Computed values

When FeB2 [Pnma] is calculated with HSE06, the theoretical direct band gap is 1.415 eV. We ran r2SCAN on the (010) surface of Sc2Pt3Si2 [Pbam] (slab thickness = 4.3 Å) and found that its electronic density of states near the Fermi level (within about 0.2 eV) is 0.591 states/eV per atom. We ran LAK on the (010) surface of ordered In0.25Ga0.25Al0.5P [Cm] (slab thickness = 9.8 Å) (remark: doubtful: it includes the strain energy of another functional's geometry) and found that its surface formation energy is 0.93 J/m². When the (10-10) surface of ZnO (zinc oxide) (slab thickness = 8.4 Å) is calculated with PBEsol, the electron affinity is 4.87 eV. In experiments on it, the electron affinity is 4.6 eV ((10-10) face). When a 2D form of Na2ReI6 [R-3] (2-layer) is calculated with rev-vdW-DF2, the electron affinity is 5.35 eV. When the (010) surface of ordered GaP0.4As0.4Sb0.2 [Cm] (slab thickness = 8.0 Å) is calculated with LDA, the E_vac − E_VBM is 5.08 eV. When the (111) surface of Cs2SnCl6 [Fm-3m] (11.5 Å film) is calculated with revPBE (remark: doubtful: it includes the strain energy of another functional's geometry), the surface formation energy is -0.06 J/m². When the (010) surface of ordered GeS0.2Se0.4Te0.4 [Cm] (slab thickness = 6.0 Å) is calculated with PBEsol (remark: doubtful: the cell's symmetry or starting geometry may have kept it from a lower structure), the surface formation energy is 0.43 J/m². When the (010) surface of MnSbS2Br [C2/m] (3.8 Å film) is calculated with PBEsol, the electron affinity is 4.32 eV. When the (001) surface of CoB [Pnma] (7.8 Å film) is calculated with LDA, the surface formation energy is 3.84 J/m². When Fe9Co7 [Pm-3m] is calculated with PBEsol (remark: doubtful), the electronic density of states near the Fermi level (within about 0.4 eV) is 0.711 states/eV per atom. We ran LDA on BaSn3 [P6_3/mmc] and found that its formation energy is -0.56 eV per atom. Measurements on BaSn3 (P63/mmc) find a formation enthalpy of -46.5 kcal/mol, or -0.504 eV/atom (298 K). When zinc-blende iron mononitride is calculated with PBEsol, the electronic density of states near the Fermi level (within about 0.2 eV) is 0.643 states/eV per atom and the average electron speed at the Fermi level is 3.715 10⁵ m/s. When the (110) surface of RuIrSi2 [P4/mmm] (slab thickness = 19.0 Å) is calculated with r2SCAN+SOC (remark: doubtful: it includes the strain energy of another functional's geometry), the surface formation energy is 0.54 J/m². When a sheet of MoW2Se3Te3 is calculated with Stillinger-Weber (force field), the highest Γ-point phonon frequency of the simulation cell is 361.1 cm^-1. We ran HSE06@PBE on the (010) surface of beta-gallium(III) selenide [Cc] (slab thickness = 5.8 Å) and found that its theoretical band-gap energy is 2.26 eV. Measurements on bulk Ga2Se3 (β, Cc) find a band gap of 1.98 eV (300 K, electrical).